Task: estimate the HSE06+D3 result for In2Ge3Sb2 (space group No. 6).
Answer: magnetization M 0.00 μB per atom

Q: What does DFT (r2SCAN) give for the (100) surface plane of Ti4Fe2Pd3Sn4 (space group No. 137)?
A: The work function Φ is 4.34 eV.

Q: What does DFT (r2SCAN) give for AgZnAlO3 (space group No. 11)?
A: The D_calc is 6.04 g cm⁻³ and the energy of cohesion is 4.70 eV atom⁻¹.

Q: What does diffusion Monte Carlo on cohesion (with LDA's fixed nodes) give for Cs4(CN)Br3 (space group R3m)?
A: The diffusion Monte Carlo cohesive energy is 3.67 eV atom⁻¹.

Q: What does DFT-PBEsol give for ScTiCo2Be18Si4 (space group No. 140)?
A: The volume is 9.6 A^3/atom.

Task: estimate the DFT (r2SCAN) result for Sr2MoOS3 (space group No. 1).
Answer: E_f -1.98 eV atom⁻¹

When Co2MnSi (Fm-3m) is measured, the Curie temperature is 983 K (full-Heusler).
Task: estimate the r²SCAN linear response, Monte Carlo result for Heusler Co2MnSi (space group No. 225) (transition: Curie).
Answer: Curie point from linear-response theory 1220 K

Task: estimate the DFT (r2SCAN) result for CsFeMoO5 (space group No. 19).
Answer: volume 22.2 A^3/atom

Q: What does r²SCAN+U give for Fe2MoO6 (space group No. 14)?
A: The volume is 12.6 A^3/atom.

Task: estimate the PET-MAD, harmonic, on a structure that the potential relaxed and DFT didn't result for Co3Si5 (space group No. 166).
Answer: frequency of the softest zone-centre optic mode with a machine-learning interatomic potential (negative when imaginary) 125 cm^-1, highest Γ-point phonon frequency without LO-TO splitting (machine-learning potential) 450 cm^-1, minimum phonon frequency over cell-doubling q-points with a machine-learned interatomic potential (negative values denote imaginary frequencies) 76 cm^-1, largest imaginary phonon frequency from a machine-learning potential (given as negative, 0 if none) 0 cm^-1, phonon ω_max (MLIP) 470 cm^-1 and mean phonon frequency ⟨ω⟩ (MLIP) 284 cm^-1

Task: estimate the DFT (r2SCAN) result for ZnGa2GeN4 (space group No. 36).
Answer: magnetization M 0.00 μB per atom

Task: estimate the DFT (r2SCAN) result for the (310) surface plane of MgSc2O4 (space group No. 227).
Answer: surface formation energy 1.60 J/m²

Task: estimate the DFT (r2SCAN) result for the (100) surface plane of Ni2Pd6H (space group No. 225).
Answer: surface formation energy 1.64 J/m²

Task: estimate the DFT (r2SCAN) result for UCo (space group No. 227).
Answer: largest atomic magnetic moment 1.15 μB, spontaneous magnetization 0.39 T and magnitude of the spin polarization at the Fermi level 95 %

Task: estimate the DFT (r2SCAN) result for Li4RhBeH4 (space group No. 99) (remark: the crystal is unstable).
Answer: energy required to liberate one H2 molecule 0.92 eV per molecule

Task: estimate the the RPA on formation and cohesion (on r²SCAN's orbitals) result for ScNi2Si2 (space group No. 139).
Answer: RPA formation energy -0.69 eV atom⁻¹ and atomisation energy per atom within the random phase approximation (RPA) 4.97 eV atom⁻¹

Task: estimate the r²SCAN+rVV10 result for ordered Sn0.5Ge0.5O2 (space group No. 63).
Answer: D_calc 5.80 g cm⁻³ and energy of cohesion 4.94 eV atom⁻¹

Task: estimate the DFT (r2SCAN) result for LaGaTcO5 (space group No. 55).
Answer: shear modulus of elasticity 75 GPa and modulus of elasticity 196 GPa

Q: What does DFT (r2SCAN) give for PmScSiO5 (space group C2/c)?
A: The volume is 12.9 A^3/atom.

Q: What does DFT (r2SCAN) give for LiMn2Pd3 (space group No. 12)?
A: The largest atomic magnetic moment is 4.16 μB, the spontaneous magnetization is 0.63 T, the magnitude of the spin polarization at the Fermi level is 17 % and the lowest energy among non-FM spin configurations, referenced to FM is -62 meV per magnetic atom.

Task: estimate the DFT (r2SCAN) result for LiFe2NbO6 (space group No. 60).
Answer: largest atomic magnetic moment 3.64 μB, spontaneous magnetization 0.00 T and lowest energy among non-FM spin configurations, referenced to FM -319 meV per magnetic atom

Q: What does r²SCAN+rVV10 give for CoHf2Se6 (space group No. 164)?
A: The volume is 22.8 A^3/atom.

Task: estimate the spin-polarised G0W0 from HSE06 result for CuCdO2 (space group No. 12) (start: HSE06).
Answer: energy of the lowest unoccupied d state relative to the CBM (G0W0 on HSE06) 1.24 eV

Q: What does B3LYP give for ZnIr2W2O10 (space group No. 136)?
A: The magnetization M is 0.00 μB per atom.

Q: What does DFT (r2SCAN) give for MnCu3Al4 (space group No. 166)?
A: The compression modulus is 108 GPa.

In the lab, Tl4SnS4 (P21/c) shows a volume of 28.52 Å³/atom (293 K, diffraction).
Task: estimate the r²SCAN+rVV10 result for Tl4SnS4 (space group No. 10).
Answer: volume 27.9 A^3/atom

Q: What does r²SCAN+rVV10 give for Zr3O5(O2) (space group No. 11)?
A: The volume is 11.4 A^3/atom.

Q: What does r²SCAN+U give for MnIn2GaO6 (space group No. 187)?
A: The stabilisation energy of spiral magnetic order with respect to the lowest-energy collinear order is 6.6 meV per magnetic atom, the spin-spiral rotation angle per unit length is 714 ° per nm, the spin-spiral period is 5 angstrom and the deviation from collinearity of the nearest mutually rotated spins in the spin spiral is 60 deg.

Q: What does DFT (r2SCAN) give for SrSnAs (space group No. 129)?
A: The E_f is -0.89 eV atom⁻¹.

Task: estimate the DFT (r2SCAN) result for Fe4Ga2O9 (space group No. 12).
Answer: D_calc 5.15 g cm⁻³, ΔE vs. competing phases 45 meV/atom and energy of cohesion 5.10 eV atom⁻¹

Q: What does hybrid DFT (HSE06) give for Fe3AlIr2O9 (space group No. 193)?
A: The calculated minimum direct energy gap is 1.19 eV.

Task: estimate the diffusion Monte Carlo on cohesion (with LDA's fixed nodes, against r²SCAN) result for Sc2S3 (space group No. 167).
Answer: DMC correction to the cohesive energy -0.18 eV atom⁻¹